Calculated properties

Calculations on hexagonal Ta6FeP2 in P-62m with r2SCAN yield a mean atomic volume of 15.6 A^3/atom.

With r2SCAN, we obtain for CaCu2Ga in R-3m a mean atomic volume of 18.9 A^3/atom.

With PBEsol, we obtain for monoclinic ordered Sn0.25Ge0.75O2 in C2/m (uniaxially strained by -2% along [100]) a mean atomic volume of 10.0 A^3/atom.

Calculations on orthorhombic ZrTa4Mo in Amm2 (ε_biax = +1.5% in the (010) plane) with r2SCAN yield a mean atomic volume of 18.5 A^3/atom.

Calculations on tetragonal La2AsN in P4/mmm (uniaxially strained by +1.2% along [110]) with PBEsol+D3 yield a mean atomic volume of 23.6 A^3/atom.

With WC, we obtain for cubic Ba6SnO8 in Fm-3m a mean atomic volume of 20.7 A^3/atom.

Calculations on orthorhombic Bi2WO6 in Aea2 with HSE06 yield a mean atomic volume of 14.1 A^3/atom. Experimentally, Bi2WO6 (Pca21) has a volume of 13.55 Å³/atom (diffraction).

Calculations on triclinic C14H12O8S4 in P-1 (uniaxially strained by +3.6% along [100]) with PET-OMat-S+D3(BJ) (machine-learned potential) yield a mean atomic volume of 11.3 A^3/atom. In experiments on unstrained C14H12O8S4 (P-1), the volume is 11.43 Å³/atom (100 K, diffraction).

Calculations on tetragonal CrAu3 in I4/mmm with PBEsol yield a mean atomic volume of 16.4 A^3/atom.

With r2SCAN, we obtain for tetragonal ordered In0.8Ga0.2N in I4/m a mean atomic volume of 12.1 A^3/atom.

Calculations on HfTi2Cr2N5 in R3m with r2SCAN yield a mean atomic volume of 9.7 A^3/atom.

With PET-MAD-S 1.6 (machine-learned potential), we obtain for Pb3Te2Br2 in C2/m (-1.5% biaxial strain in the (001) plane) a mean atomic volume of 37.8 A^3/atom.

Calculations on luzonite Cu3AsS4 (at a pressure of 3 GPa) with PET-MAD-S 1.6 (machine-learned potential) yield a mean atomic volume of 17.5 A^3/atom. In experiments on Cu3AsS4 (Pmn21) at ambient pressure, the volume is 18.27 Å³/atom (diffraction).

Calculations on monoclinic MoTiSn2Se8 in C2/m with PBEsol yield a mean atomic volume of 24.4 A^3/atom.

With r2SCAN, we obtain for rhombohedral TlCu2InCl6 in R-3 (uniaxially strained by -2.25% along [11-20]) a mean atomic volume of 27.6 A^3/atom.

With PBEsol, we obtain for RbPtO6I in P312 a mean atomic volume of 16.5 A^3/atom.